{"formula": "Sr2AuAl", "sg": "R3m", "case": "(11-20) surface, 6.7 Å film", "xc": "r2SCAN+SOC", "work function [eV]": 2.98}
{"formula": "ZnMo2Ti3", "sg": "P4/mmm", "xc": "PBEsol", "remark": "doubtful: the average over energy may be far from the value at the Fermi level itself, and can even change the other way", "density of states within about 0.2 eV of the Fermi level [states/eV per atom]": 1.165}
{"formula": "Zr3SSe5", "sg": "Cm", "xc": "HSE06+D3", "volume [Å³ per atom]": 25.6}
{"formula": "InZrSc (10-10) surface", "sg": "P63/mmc", "case": "8.6 Å slab", "xc": "vdW-DF2", "remark": "doubtful: it includes the strain energy of another functional's geometry", "surface energy [J/m²]": 1.08}
{"formula": "W4TaN5", "sg": "Cm", "case": "Sb substitutional on W (site 1 of 2), on 1 of 12 sublattice sites", "xc": "r2SCAN", "remark": "doubtful: a label or description may not fit the structure that was computed", "mean distance from the doped site to its 6 nearest neighbours [Å]": 2.634}
{"formula": "LiCs2Sb (010) surface", "sg": "Cmcm", "case": "17.5 Å slab", "xc": "SG4", "ionization potential [eV]": 2.15}
{"formula": "ZnPdTi2 (100) surface", "sg": "I4/mmm", "case": "3.8 Å slab", "xc": "PET-MAD-S 1.6 (machine-learned potential)", "surface energy [J/m²]": 1.83}
{"formula": "Al3GaN3Sb", "case": "freestanding sheet", "xc": "HSE06", "remark": "doubtful", "density of states within about 0.4 eV of the Fermi level [states/eV per atom]": 0.093}
{"formula": "AlAgZr (100) surface", "sg": "I4mm", "case": "10.6 Å slab", "xc": "r2SCAN", "mean distance to the nearest neighbour [Å]": 2.754, "distance between the film's outermost nuclei [Å]": 9.027, "shortest distance between two atoms [Å]": 2.659}
{"formula": "WCrN2", "sg": "Cm", "case": "Co substitutional on Cr, on 1 of 8 sublattice sites", "xc": "vdW-DF-cx", "density of states within about 0.4 eV of the Fermi level [states/eV per atom]": 0.424, "spin polarisation near the Fermi level [%]": 5.10, "net spin moment of the cell [μB]": 1.209, "largest spin moment on one atom [μB]": 2.370}
{"formula": "ordered Sc0.6Ga0.4N (010) surface", "sg": "Immm", "case": "4.4 Å slab", "xc": "r2SCAN", "electron affinity [eV]": 2.56}
{"formula": "GaIn4P4As", "sg": "Imm2", "xc": "HSE06", "volume [Å³ per atom]": 25.1}
{"formula": "ordered PbSe0.625Te0.375", "sg": "P2/m", "xc": "LDA", "theoretical gap between filled and empty levels [eV]": 0.186}
{"formula": "ordered Na0.75Li0.25I", "sg": "Cmmm", "case": "neutral Na vacancy defect (site 1 of 2), 32-site supercell, all Δμ = 0 relative to the elemental phases", "xc": "TPSS", "remark": "doubtful: it includes the strain energy of another functional's geometry", "defect formation energy [eV]": 3.56}
{"formula": "Sn3Ge2S2Se8", "sg": "Cm", "case": "freestanding sheet, layer count 2", "xc": "rVV10", "remark": "doubtful", "electron affinity [eV]": 5.89}
{"formula": "ScSrSb (100) surface", "sg": "P4/nmm", "case": "4.5 Å slab", "xc": "MGGAC", "electron affinity [eV]": 2.95}
{"formula": "Cs2MoCl4I2", "sg": "I4/mmm", "case": "neutral Cl vacancy, 36-atom cell, from the pure elements", "xc": "r2SCAN+rVV10", "remark": "doubtful: it includes the strain energy of another functional's geometry", "defect formation energy [eV]": 1.89}
{"formula": "alpha-quartz SiO2", "sg": "P3221", "xc": "rigid-ion Morse (force field)", "elastic constant C44 [GPa]": 49.36, "Poisson's ratio (Hill average)": 0.105, "longitudinal speed of sound in a polycrystal [km/s]": 5.930, "transverse speed of sound in a polycrystal [km/s]": 3.939, "elastic Debye temperature [K]": 550.1, "expt.": "C44 = 57.94 GPa (α-quartz, single crystal, 298 K), Poisson's ratio = 0.077 (α, isotropic aggregate average), longitudinal speed of sound = 5900 m/s (quartz), transverse speed of sound = 3.94 km/s (α-quartz), Debye temperature = 602 K (hexagonal, from elastic constants, from elastic data)"}
{"formula": "Zr2Hf2S5Te3", "sg": "Pm", "case": "freestanding sheet, thickness 1 layer", "xc": "HSE06+D3(BJ)", "electron affinity [eV]": 5.06}
{"formula": "ordered In0.75Ga0.25P", "sg": "I212121", "case": "neutral antisite P on the In sublattice (site 2 of 3), cell size N_atoms = 32", "xc": "mTASK", "remark": "doubtful", "net spin moment of the cell [μB]": 0.222, "largest spin moment on one atom [μB]": 0.032}
{"formula": "AlCuNiIr (110) surface", "sg": "F-43m", "case": "8.2 Å slab", "xc": "BEEF-vdW", "remark": "doubtful: it includes the strain energy of another functional's geometry", "surface energy [J/m²]": 1.89}
{"formula": "PtCs2F6 (110) surface", "sg": "Fm-3m", "case": "12.7 Å slab", "xc": "PET-OMat-S (machine-learned potential)", "surface energy [J/m²]": 0.13}
{"formula": "Na2SnF6", "sg": "P-31m", "case": "Mg substituting for Na, 1 in 6", "xc": "r2SCAN", "substitution energy [eV]": 0.50}
{"formula": "SrPbHf2O6", "sg": "Amm2", "xc": "r2SCAN+rVV10", "theoretical widest gap near the Fermi level [eV]": 4.003, "theoretical gap between filled and empty levels [eV]": 4.003}
{"formula": "VRuGa", "sg": "I4mm", "case": "(100) surface, 10.5 Å film", "xc": "r2SCAN+SOC", "work function [eV]": 4.19}
{"formula": "ordered Rb0.5K2.5P", "sg": "P3m1", "xc": "r2SCAN+D3(BJ)-ATM", "theoretical band gap [eV]": 0.58}
{"formula": "Al2CoTi", "sg": "R3m", "xc": "r2SCAN", "density of states within about 0.2 eV of the Fermi level [states/eV per atom]": 0.909, "mean Fermi velocity [10⁵ m/s]": 2.381}
{"formula": "Ru6Pd", "sg": "C2/m", "xc": "PBEsol", "density of states within about 0.4 eV of the Fermi level [states/eV per atom]": 1.082}
{"formula": "Mo3V3Sb2 (10-10) surface", "sg": "R32", "case": "8.1 Å slab", "xc": "LDA", "work function [eV]": 4.42}
{"formula": "ZnGaInO4", "sg": "R3m", "case": "Re substitutional on Zn, on 1 of 4 sublattice sites", "xc": "HSE06", "theoretical widest gap near the Fermi level [eV]": 2.784, "theoretical gap between filled and empty levels [eV]": 0.000, "expt.": "undoped ZnGaInO4 (R-3m): band gap = 3.27 eV (powder, optical gap)"}
{"formula": "MoNbS3Se", "sg": "Cm", "case": "Bi substitutional on Se (next to 3 Mo), on 1 of 6 sublattice sites", "xc": "r2SCAN+D3(BJ)", "substitution energy [eV]": 1.98}
{"formula": "W2RuCuAl4", "sg": "Pmm2", "case": "neutral Cu-on-W antisite (14-fold site), 32-atom cell, from the pure elements", "xc": "AM05", "remark": "doubtful: it includes the strain energy of another functional's geometry", "defect formation energy [eV]": -0.37}